Calculated properties

Au$_{2}$CaKAs$_{2}$ in #164 was studied in r2SCAN, where its shear elastic modulus equals 24 GPa and its Young's modulus equals 61 GPa.

The (11-20) surface of Cd$_{2}$Ca$_{2}$SrS$_{5}$ in #160 was studied in r²SCAN+rVV10, where its γ$_{surf}$ equals 1.0 J m-2.

Cu3Ta4O12 in Im-3 was studied in r2SCAN (remark: the magnetic order is undecided), where its max. atomic moment equals 0.28 μB, its magnetization equals 0.05 T, its spin polarization ratio at the Fermi energy (absolute value) equals 100 % and its ferromagnetic stabilization energy relative to the lowest competing magnetic order equals 1 meV per magnetic atom.

Within r2SCAN, CoFe$_{4}$MnSb$_{4}$ in #82 is found to have a mean atomic volume of 19 Å³ per atom.

In the lab, Ta (Im-3m) shows a mean surface energy of 2.5 J/m² (solid at melting point). The (111) surface of tetragonal tantalum in #136 was studied in r2SCAN, where its γ$_{surf}$ equals 2.8 J m-2.

Within r²SCAN+U+rVV10, inverse spinel CuGa2O4 in Imma is found to have a max. atomic moment of 0.72 μB, a magnetization of 0.00 T and a ferromagnetic stabilization energy relative to the lowest competing magnetic order of -3 meV per magnetic atom.

Fe$_{2}$Sr$_{2}$BaN$_{4}$ in #58 was studied in r2SCAN, where its mean atomic volume equals 19 Å³ per atom.

A neutral Se vacancy (V$_{\mathrm{Se}}$) in Ba$_{4}$As$_{2}$Se in #122 was studied in r²SCANh, where its net magnetic moment of the vacancy supercell relative to the pristine supercell equals 0.00 μB.

Within r²SCAN+U, CuMgVO4 in Cmcm is found to have a density of 4.38 g/cm³ and an energy relative to the most stable decomposition products of 20 meV atom⁻¹.

K$_{2}$C$_{2}$O$_{4}$·H$_{2}$O in #15 was studied in r2SCAN, where its density equals 2.20 g/cm³, its energy relative to the most stable decomposition products equals 46 meV atom⁻¹ and its cohesive energy of the solid equals 4.77 eV/atom.

The (101) surface of Ba$_{3}$Ge$_{2}$S$_{2}$ in #13 was studied in r2SCAN, where its γ$_{surf}$ equals 0.3 J m-2.

ZnRh$_{2}$Te in #139 was studied in r2SCAN, where its mean atomic volume equals 16 Å³ per atom.

Within r2SCAN, the (001) surface of ScLaGe in #129 is found to have a γ$_{surf}$ of 0.7 J m-2.

Within revTPSS, CaMg4Zn in P-6m2 is found to have a magnetic moment per atom of 0.0 Bohr magnetons per atom.

Sr2LaAlO5 in Ima2 was studied in PBEsol ΔSCF, scaled to measurement, where its estimated E$_{abs}$ (Ce³⁺, lowest 4f→5d) equals 2.75 eV.

Within the study of doping limits (r²SCAN, against HSE06's band edges), Sn$_{2}$GeO$_{6}$ in #60 is found to have an E$_{CBM}$ − E$_{pin}$ for n-type doping of -1.98 eV and a p-type pinning level E$_{pin}$ − E$_{VBM}$ of 1.24 eV.